First-principles data

| compound | symmetry | system | functional | result | expt. |
|---|---|---|---|---|---|
| cristobalite-type GeO₂ | P4₁2₁2, no. 92 | (100) plane strained biaxially by -0.5% | r²SCAN | lattice constant c 7.077 Å; density 3.970 g/cm³; mean distance to the nearest neighbour 1.744 Å; shortest distance from Ge to its first shell of neighbours 1.744 Å; longest distance from Ge to its first shell of neighbours 1.746 Å; strain normal to the (100) plane 0.137 % | unstrained GeO2 (phase not stated): density = 4.228 g/cm³ (given as specific gravity); unstrained GeO2 (α-cristobalite type, P41212): a = 4.99, c = 7.06 Å |
| SrCaF4 | P4/mmm | - | LDA | volume 13.8 Å³/atom | - |
| InCuTe₂ | I4̄2d, no. 122 | - | HISS | calculated band gap 1.49 eV | band gap = 0.95 eV |
| CdLuCsBr₆ | P312, no. 149 | - | HSE06 | volume 41.0 Å³/atom | - |